First-principles data

Co3Pt5(110) slab (space group P4/mmm), 7.6 Å thick film
functional: r2SCAN
D(E) averaged from about 0.2 eV below to about 0.2 eV above EF: 0.908 states/eV per atom
spin polarization near the Fermi level: -46.74 %
largest single-site spin moment (m_max): 2.264 μ_B

Y3Sc3In2N8 (space group Pm), neutral scandium interstitial, relative to the pure elements, supercell of 32 atoms
functional: r2SCAN
remark: doubtful
defect formation energy: 5.1 eV

Ti2VSe6 (space group C2/m)
functional: HSE06+D3(BJ)
D(E) averaged from about 0.2 eV below to about 0.2 eV above EF: 0.182 states/eV per atom
spin polarization near the Fermi level: 26.01 %
largest single-site spin moment (m_max): 1.737 μ_B

La2Co3NiSi4 (space group P-4m2), neutral Co vacancy (site 1 of 3), 30-atom cell
functional: PBEsol+DMFT
largest paramagnetic-state d-shell local moment at long times: 0.475 μ_B
largest instantaneous d-electron local moment: 1.442 μ_B

MgSn2(001) slab (space group C2/m), 8.6 Å thick film
functional: r2SCAN
mean nearest-neighbour distance: 3.068 Å
film thickness (nucleus to nucleus): 6.711 Å
shortest interatomic distance: 3.029 Å

BaSrLa2Co4O10 (space group I4/mmm)
functional: r2SCAN
remark: doubtful: the run may have ended in a false, metastable or unconverged electronic or spin state
magnetization M: 0.7 μB/atom

BaLaZn2Si2(11-20) slab (space group P-3m1), 4.2 Å thick film
functional: HSE06
theoretical electronic band gap: 0.0 eV

CoCuSn4, (11-20)-oriented film, film thickness ~9 Å, {110}-oriented with respect to the parent cubic axes, Al in place of the outermost Sn
functional: PBEsol
mean nearest-neighbour distance: 2.496 Å
thickness d from the bottommost to the topmost atom: 6.418 Å
separation between a replacement atom and the closest atom in the rest of the thin film: 2.423 Å

D022 TaAl3, niobium at the tantalum position, 1 of 9 replaced
functional: LDA
D(E) averaged from about 0.4 eV below to about 0.4 eV above EF: 0.181 states/eV per atom

VTaO4 (space group C2/m), neutral oxygen vacancy defect (site 2 of 4), periodic cell with 36 atoms
functional: r2SCAN
net μ_spin per cell: 14 μ_B
largest single-site spin moment (m_max): 1.899 μ_B

MgLaAgSi2(100) slab (space group I-4m2), 6.4 Å thick film
functional: LDA
workfunction: 4.1 eV

Mn3Co4Si (space group I4/mmm)
functional: PBEsol+DMFT
largest paramagnetic-state d-shell local moment at long times: 3.269 μ_B
largest instantaneous d-electron local moment: 3.486 μ_B

HfCoPt2 (space group I4/mmm)
functional: PBEsol
a: 3.883 Å
unit cell dimension c: 7.917 Å
theoretical density: 17.46 g/cm³
mean nearest-neighbour distance: 2.746 Å
shortest interatomic distance: 2.746 Å

Pb3SnS4 (space group Pmn21), N substituting for S (site 2 of 3), 1 in 16
functional: SCAN
remark: doubtful: it includes the strain energy of another functional's geometry
ΔE_sub: 3.0 eV

Na2PdZnO4 (space group P2/m)
functional: PBEsol
remark: doubtful: the gap is so narrow that the bands may be inverted
hole effective mass mh* harmonically averaged over directions: 1.406 m_0

CuFeSb (space group P4/nmm)
functional: r2SCAN
a: 3.873 Å
unit cell dimension c: 6.379 Å
theoretical density: 8.372 g/cm³
mean nearest-neighbour distance: 2.641 Å
shortest interatomic distance: 2.623 Å
measured: a = 3.912, c = 6.262 Å (polycrystal, 300 K, structure refinement)